First-principles data

Formula & Space group & Functional & Remark & Formation energy [eV per atom] & measured \\
\hline
MoSi2-type AlAu$_{2}$ & - & LAK & doubtful: it includes the strain energy of another functional's geometry & -0.2 & AlAu2 (phase not stated): formation enthalpy -25 kcal/mol (298 K) \\
PtTi$_{4}$Si$_{3}$ & Pm, No. 6 & PBE & - & -0.7 & - \\
Mo$_{3}$WS$_{2}$Te$_{6}$ & P$\bar{6}$m2, No. 187 & rev-vdW-DF2 & - & -0.3 & - \\
CsCl-type nickel monosilicide & - & PBE & - & -0.3 & NiSi (Pnma): formation enthalpy -86.3 kJ/mol \\
NiTa$_{3}$Si$_{4}$ & Pm, No. 6 & AM05 & - & -0.4 & - \\
La$_{3}$GeN$_{3}$O$_{2}$ & Fmm2, No. 42 & revTPSS & doubtful: it includes the strain energy of another functional's geometry & -1.8 & - \\
SnPtS4 & C2/m & r2SCAN & doubtful: it includes the strain energy of another functional's geometry & -0.5 & - \\
Sn$_{2}$LaKO$_{6}$ & Fm$\bar{3}$m, No. 225 & PBE & - & -2.0 & - \\